DFT results

## orthorhombic ordered Si0.5Ge0.5 (Iba2)
LDA results
N(E) within ~0.4 eV of EF: 0.196 states/eV per atom

## bcc W, point defect Mo_W, dopant: Mo, 6.25%
WC results
N(E) within ~0.4 eV of EF: 0.482 states/eV per atom

## hexagonal MgZrInC (P-6m2), point defect In_Mg⁰, supercell of 32 atoms
r2SCAN results
N(E) within ~0.4 eV of EF: 0.237 states/eV per atom

## MoTe2 (P21/m)
vdW-DF2 results
N(E) within ~0.4 eV of EF: 0.359 states/eV per atom

## orthorhombic ordered Hf0.5Ti0.5Si (Pmn21), point defect v_Ti⁰, supercell of 32 atoms
r2SCAN results
N(E) within ~0.4 eV of EF: 0.381 states/eV per atom

## 1T-PtTe2, point defect Bi_Te, 1 out of 18
r²SCAN+D3(BJ) results
remark: doubtful: the average over energy may be far from the value at the Fermi level itself, and can even change the other way
N(E) within ~0.4 eV of EF: 0.321 states/eV per atom

## trigonal PdTeSe (P3m1), point defect C_Se, 1 out of 9
optB88-vdW results
N(E) within ~0.4 eV of EF: 0.501 states/eV per atom

## trigonal ZrWS2Se2 (P3m1), point defect Cl_S (next to 3 Zr), dopant: Cl, 25%
LDA (VWN) results
N(E) within ~0.4 eV of EF: 0.332 states/eV per atom

## Heusler Co2FeSi, point defect v_Fe⁰, supercell of 32 atoms
PBEsol results
remark: doubtful
N(E) within ~0.4 eV of EF: 0.633 states/eV per atom
spin polarisation near the Fermi level: -29.50 %

## YAl2 (Fd-3m)
AM05 results
remark: doubtful
N(E) within ~0.4 eV of EF: 0.505 states/eV per atom

## CrTiZrN3 (P3m1), neutral Ti-on-Cr antisite, 24-atom cell
PBE results
N(E) within ~0.4 eV of EF: 0.401 states/eV per atom
spin polarisation near the Fermi level: 0.06 %
total spin magnetic moment of the cell: 6.047 Bohr magnetons
max. atomic spin moment ms: 2.204 Bohr magnetons

## tetragonal TaSTe (I-4m2), point defect v_Ta⁰, supercell of 24 atoms
PBE results
remark: doubtful
N(E) within ~0.4 eV of EF: 0.497 states/eV per atom

## Hf5Nb3C8 (P4/mmm), P substituting for C (site 5 of 5), 12.5% P
LDA (VWN) results
N(E) within ~0.4 eV of EF: 0.277 states/eV per atom

## cubic Mo3Sb7 (Im-3m), point defect Cd_Sb (7-fold site), dopant: Cd, 7.14%
r2SCAN results
remark: doubtful: the average over energy may be far from the value at the Fermi level itself, and can even change the other way
N(E) within ~0.4 eV of EF: 0.559 states/eV per atom

## rhombohedral ordered Hf0.25Zr0.5Ti0.25N (R3m), point defect v_Ti⁰, supercell of 32 atoms
PBEsol results
N(E) within ~0.4 eV of EF: 0.291 states/eV per atom

## hexagonal ordered Hf0.5Zr0.5 (P-6m2), point defect Hf_Zr⁰, supercell of 36 atoms
PBE results
N(E) within ~0.4 eV of EF: 1.009 states/eV per atom

## hexagonal BaAu2 (P6/mmm)
r2SCAN results
N(E) within ~0.4 eV of EF: 0.323 states/eV per atom

## HfMoN2 (P-6m2), neutral Mo-on-Hf antisite, 32-atom cell
LAK results
N(E) within ~0.4 eV of EF: 0.411 states/eV per atom

## cubic LiMg2Ga (Fm-3m), point defect Al_Li, 1 out of 8
LDA results
remark: doubtful: the k-mesh, or the interpolation on it, may be too coarse
N(E) within ~0.4 eV of EF: 0.251 states/eV per atom

## orthorhombic La3Al11 (Immm), point defect Zn_Al (10-fold site), dopant: Zn, 9.09%
PBEsol results
N(E) within ~0.4 eV of EF: 0.324 states/eV per atom

## PdSe2 (Pa-3)
rev-vdW-DF2 results
N(E) within ~0.4 eV of EF: 0.567 states/eV per atom

## WGe2 (I4/mmm)
PBE results
N(E) within ~0.4 eV of EF: 0.287 states/eV per atom

## TiHfCN (P4/mmm), under -1% of biaxial strain in the (001) plane (on the ordered crystal's own axes)
PBEsol results
N(E) within ~0.4 eV of EF: 0.269 states/eV per atom

## rhombohedral WSn3S8 (R-3m), point defect H_i⁰, supercell of 24 atoms
PW91 results
N(E) within ~0.4 eV of EF: 0.238 states/eV per atom

## orthorhombic ordered Zr0.5Ti0.5H (Pmmm)
AM05 results
N(E) within ~0.4 eV of EF: 0.620 states/eV per atom

## tetragonal Ta2NbC3 (I4/mmm), point defect v_Nb⁰, supercell of 30 atoms
PBEsol results
N(E) within ~0.4 eV of EF: 0.270 states/eV per atom

## orthorhombic Au4In3Sn (Pmm2), point defect Ag_Au (next to 2 Au, 3 In and 4 Sn), dopant: Ag, 12.5%
revPBE results
N(E) within ~0.4 eV of EF: 0.328 states/eV per atom

## monoclinic Zr3Ta2C5 (C2/m), point defect Ti_Zr (site 2 of 2), 1 out of 9
PBEsol results
remark: doubtful
N(E) within ~0.4 eV of EF: 0.280 states/eV per atom

## MgB2 (Cmmm)
PBE results
N(E) within ~0.4 eV of EF: 0.226 states/eV per atom
intraband plasma frequency ωp (isotropic average): 7.043 eV
orientationally averaged ρλ figure of merit: 9.084 10⁻¹⁶ Ω m²
observed: MgB2 (P6/mmm): plasma energy 6.3 eV (roughly, along c, from the spectral weight below 1.7 eV, at room temperature, by ellipsometry and reflectivity, on a single crystal)

## tetragonal ordered W0.5Mo0.5Si2 (P4/mmm), point defect Mn_W, 1 out of 4
PBE results
N(E) within ~0.4 eV of EF: 0.166 states/eV per atom
spin polarisation near the Fermi level: 10.58 %
total spin magnetic moment of the cell: 0.663 Bohr magnetons
max. atomic spin moment ms: 0.752 Bohr magnetons

## tetragonal WSi2 (I4/mmm), neutral W vacancy, 27-atom cell
PBE results
N(E) within ~0.4 eV of EF: 0.166 states/eV per atom

## trigonal TaSnS2Se2 (P3m1), point defect Cl_Se (next to 3 Ta), dopant: Cl, 25%
LDA results
N(E) within ~0.4 eV of EF: 0.344 states/eV per atom